Simulation summary

PBEsol predicts that orthorhombic Al3CuNiCo in Pmmm, no. 47 ((1,1) superlattice) has a density of states N(E) averaged over approximately EF ± 0.4 eV of 0.437 states/eV per atom, a spin polarisation of the electronic states near the Fermi level of -3.35 % and a maximum site-projected spin moment of 0.277 μ_B. PET-OMAD-S (machine-learned potential) gives orthorhombic PbMgBa in Pnma, no. 62 a Debye temperature from elastic wave velocities of 184.9 K. PET-OMat-S (machine-learned potential) gives monoclinic GaScGeTe in P2_1/m, no. 11 ((2,2) superlattice) a VRH shear modulus G of 18.88 GPa, an isotropic Young's modulus in the Voigt–Reuss–Hill (VRH) scheme of 47.54 GPa, a polycrystalline Poisson's ratio ν (Hill average) of 0.259, a vL (polycrystal) of 3.312 km/s, a polycrystalline shear wave velocity of 1.889 km/s and a Debye temperature from elastic wave velocities of 214.6 K. PBEsol predicts that rhombohedral Sb3S2 in R-3m, no. 166 has a density of states N(E) averaged over approximately EF ± 0.4 eV of 0.514 states/eV per atom. PBEsol+DMFT gives tetragonal NiLaSiN in P4/nmm, no. 129 a largest screened d-shell local moment in the paramagnetic phase of 0.056 μ_B, a largest instantaneous d-shell magnetic moment of 0.985 μ_B and a mass enhancement m*/m of 1.139. r2SCAN gives orthorhombic ordered Pd3Se0.5S0.5 in Amm2, no. 38 ((1,1) superlattice) a mean atomic volume of 16 Å^3/atom. TASK gives 4H-germanium carbide a calculated band gap Eg of 2.9 eV. LDA predicts that W2HfVS8 in Pmm2 (1 + 1 superlattice) has a density of states N(E) averaged over approximately EF ± 0.4 eV of 0.523 states/eV per atom. r2SCAN gives trigonal Ba2H2O2BrCl in P3m1, no. 156 ((2,2) superlattice) (remark: doubtful) a reciprocal of the direction-averaged inverse hole effective mass of 5.267 m0. PET-MAD-S 1.6 (machine-learned potential) predicts that rhombohedral ordered Hf2In0.5Ga0.5C in R-3m, no. 166 ((1,1) superlattice) has a compression modulus of 122 GPa. PBEsol gives tetragonal SnCo2Cu in P4/mmm, no. 123 a compression modulus of 181 GPa. HSE06 predicts that orthorhombic MoCoTa in Imma, no. 74 ((1,1) superlattice) has a calculated band gap Eg of 0.0 eV. r2SCAN predicts that orthorhombic ordered Hf2Zr0.5Ti0.5N in Cmmm, no. 65 ((1,1) superlattice) has an enthalpy of formation of -1.0 eV atom⁻¹. PBEsol predicts that orthorhombic BiAu2In in Amm2, no. 38 has an enthalpy of formation of -0.1 eV atom⁻¹. EAM (force field) gives orthorhombic Au3Pd3Mo2 in Pmmn, no. 59 ((2,2) superlattice) a mean atomic volume of 16 Å^3/atom. PET-OMat-S+D3(BJ) (machine-learned potential) predicts that tetragonal NdSF in P4/nmm, no. 129 has a mean atomic volume of 18 Å^3/atom. When NdSF (P4/nmm) is measured, the volume is 17.76 Å³/atom (diffraction). r2SCAN gives wurtzite magnesium sulfide a compression modulus of 60 GPa. As measured, MgS (Fm-3m) has a bulk modulus of 78.9 GPa. PBEsol gives orthorhombic Zr3SiC in Cmcm, no. 63 an enthalpy of formation of -0.9 eV atom⁻¹. r2SCAN gives FrKAu2Te2 in P-3m1 a density of 7.272 g cm⁻³, an average nearest-neighbor distance of 3.099 angstrom, a lattice parameter a of 4.738 angstrom, a unit-cell edge length c of 10.70 angstrom and a mean interatomic distance between gold and its 3 nearest neighbouring atoms of 2.735 angstrom. PBEsol predicts that tetragonal GaRhCoMo in P4/mmm, no. 123 ((2,2) superlattice) has a magnetization M of 0.2 Bohr magnetons per atom. PBEsol+DMFT gives W8CoNi in P4/n (2 + 2 superlattice) a largest screened d-shell local moment in the paramagnetic phase of 0.896 μ_B, a largest instantaneous d-shell magnetic moment of 1.646 μ_B and a mass enhancement m*/m of 1.547. AM05 predicts that tetragonal AuZnNi8Sc2 in P-4m2, no. 115 ((1,1) superlattice) has a calculated band gap Eg of 0.0 eV. r2SCAN predicts that AlInB4 in Pmmm (1 + 1 superlattice) has an enthalpy of formation of 0.4 eV atom⁻¹. SevenNet-0 (machine-learned potential) predicts that Ta6WIr5 in Cmmm has a VRH shear modulus G of 37.71 GPa, an isotropic Young's modulus in the Voigt–Reuss–Hill (VRH) scheme of 108.0 GPa, a maximum phonon frequency at Γ (simulation cell) of 136.2 cm⁻¹, a polycrystalline Poisson's ratio ν (Hill average) of 0.432, a vL (polycrystal) of 4.085 km/s and a polycrystalline shear wave velocity of 1.415 km/s.